Computed values

[DFT-r2SCAN] CoBe12 in No. 139, (001)-plane biaxial strain: -0.5%: electronic DOS in a window of about ±0.4 eV centered on the Fermi energy = 0.155 states/eV per atom
[DFT-PBEsol] SnSrNa2S4 in No. 121: volume = 24.9 A^3/atom; vs lab value: SnSrNa2S4 (R3c): volume = 24.32 Å³/atom (296 K, diffraction)
[DFT-PBEsol] AlInCu2O4 in No. 187, under uniaxial strain of -1% in the [0001] direction: energy difference ΔE with respect to the unstrained lattice = 1.364 meV atom⁻¹, uniaxial stress (+ tensile, − compressive) = -3.661 GPa
[PET-OMat-S (machine-learned potential)] Mo2SSe3, atomically thin sheet, uniaxial ε = +3.2% along the shortest lattice translation: energy difference ΔE with respect to the unstrained lattice = 8.910 meV atom⁻¹, uniaxial stress (tension positive) = 2.766 N/m